{"compound": "B6NP5", "space_group": "Pmm2, orthorhombic", "method": "PET-MAD-S 1.6 (machine-learned potential)", "mean atomic volume [Å³ per atom]": 10.7}
{"compound": "NbVPd6", "space_group": "P-6m2", "method": "r²SCAN", "mean atomic volume [Å³ per atom]": 14.9}
{"compound": "NbZrSi2Sb2", "space_group": "P4mm, tetragonal", "method": "MS-PBEl", "mean atomic volume [Å³ per atom]": 19.1}
{"compound": "TiCoPtAl", "space_group": "F-43m", "system": "-2.4% uniaxial strain along [001]", "method": "PET-OMat-S (machine-learned potential)", "mean atomic volume [Å³ per atom]": 14.0}
{"compound": "CdAu2GeS4", "space_group": "Pmn21, orthorhombic", "method": "PET-OMat-S (machine-learned potential)", "mean atomic volume [Å³ per atom]": 25.1}
{"compound": "Pb3Nb2TiO9", "space_group": "P-3m1", "method": "MACE-MPA-0 (machine-learned potential)", "mean atomic volume [Å³ per atom]": 13.5}
{"compound": "HfNb3Co8Ru4 intermetallic", "space_group": "Pm-3m, cubic", "method": "PBEsol", "mean atomic volume [Å³ per atom]": 13.1}
{"compound": "MgLaAgSn2 intermetallic", "space_group": "I-4m2, tetragonal", "method": "TPSS", "mean atomic volume [Å³ per atom]": 25.3}
{"compound": "delta-Al3Pd2", "method": "PBEsol", "mean atomic volume [Å³ per atom]": 15.8}
{"compound": "B4P3As", "space_group": "Amm2, orthorhombic", "method": "revTPSS", "mean atomic volume [Å³ per atom]": 12.1}
{"compound": "SnSi5N8", "space_group": "F-43m, cubic", "method": "GFN1-xTB (tight binding)", "mean atomic volume [Å³ per atom]": 9.4}
{"compound": "FePd2PtNi4 intermetallic", "space_group": "P2/m, monoclinic", "method": "PBEsol", "remark": "doubtful: it relaxed to a cell whose proportions differ from the given one's by over 8%", "mean atomic volume [Å³ per atom]": 12.3}
{"compound": "MgMnRu4Ga2 intermetallic", "space_group": "P4/mmm, tetragonal", "system": "P = 2.5 GPa", "method": "r2SCAN+rVV10", "remark": "doubtful", "mean atomic volume [Å³ per atom]": 13.4}
{"compound": "Mn3Se4 (manganese selenide)", "space_group": "Fd-3m, cubic", "method": "HSE12s", "mean atomic volume [Å³ per atom]": 23.5}
{"compound": "ScAlGe (scandium aluminum germanide)", "space_group": "Cmcm, orthorhombic", "method": "PBEsol", "mean atomic volume [Å³ per atom]": 17.6}
{"compound": "CuAg2PS4", "space_group": "Ama2, orthorhombic", "method": "HSE06", "mean atomic volume [Å³ per atom]": 20.2}
{"compound": "carbon tetrabromide (CBr4)", "space_group": "I-42m, tetragonal", "method": "HSE06+D3", "mean atomic volume [Å³ per atom]": 33.5, "measured": "CBr4 (C2/c): volume 31.88 Å³/atom (diffraction)"}
{"compound": "FeRh2Al intermetallic", "space_group": "P4/mmm, tetragonal", "system": "parallel spin alignment", "method": "PBEsol", "mean atomic volume [Å³ per atom]": 13.0}
{"compound": "Al5As4Sb", "space_group": "Imm2", "system": "+3.6% biaxial strain in the (001) plane", "method": "PBEsol", "mean atomic volume [Å³ per atom]": 24.9}
{"compound": "LiSrTeF", "space_group": "P4/nmm, tetragonal", "method": "HSE06", "mean atomic volume [Å³ per atom]": 22.1}
{"compound": "Sr6LiMgIn4", "space_group": "C2/m", "method": "PBEsol", "mean atomic volume [Å³ per atom]": 32.8}
{"compound": "HgCd2S2Te", "space_group": "Cm, monoclinic", "system": "P = 2 GPa", "method": "r²SCAN", "mean atomic volume [Å³ per atom]": 27.6}
{"compound": "C8H10", "space_group": "Pbca, orthorhombic", "method": "HSE06+D3", "remark": "doubtful: two programs disagree under rVV10", "mean atomic volume [Å³ per atom]": 9.4, "measured": "volume 9.77 Å³/atom (150 K, diffraction)"}
{"compound": "ZnY2SiN4", "space_group": "I-42m", "method": "rVV10", "mean atomic volume [Å³ per atom]": 14.6}
{"compound": "TiSn2Te6 (titanium tin telluride)", "space_group": "R-3, rhombohedral", "system": "R-3-ordered, unlike-pair fraction 33%", "method": "rev-vdW-DF2", "mean atomic volume [Å³ per atom]": 30.2}
{"compound": "Ag2CuAl4 intermetallic", "space_group": "R3m, rhombohedral", "system": "under biaxial strain of -2% in the (0001) plane", "method": "r²SCAN", "mean atomic volume [Å³ per atom]": 15.2}
{"compound": "Al3Ga4P2As5", "space_group": "Imm2, orthorhombic", "system": "P = 1 GPa", "method": "HSE06", "mean atomic volume [Å³ per atom]": 21.8}
{"compound": "Nb3Mo13 intermetallic", "space_group": "Amm2, orthorhombic", "system": "P = 20 GPa", "method": "HISS", "mean atomic volume [Å³ per atom]": 14.8}
{"compound": "Zn2CuP2O8", "space_group": "P-1, triclinic", "system": "under biaxial strain of -1.2% in the (100) plane", "method": "PBEsol", "mean atomic volume [Å³ per atom]": 11.0}
{"compound": "TlBi2 intermetallic", "space_group": "P6/mmm, hexagonal", "method": "PBEsol", "mean atomic volume [Å³ per atom]": 30.6}
{"compound": "A15 Mo3Ge", "system": "P = 3 GPa", "method": "PBEsol", "mean atomic volume [Å³ per atom]": 14.6}
{"compound": "Fe2InN", "space_group": "P63/mmc", "method": "PBEsol", "mean atomic volume [Å³ per atom]": 11.6}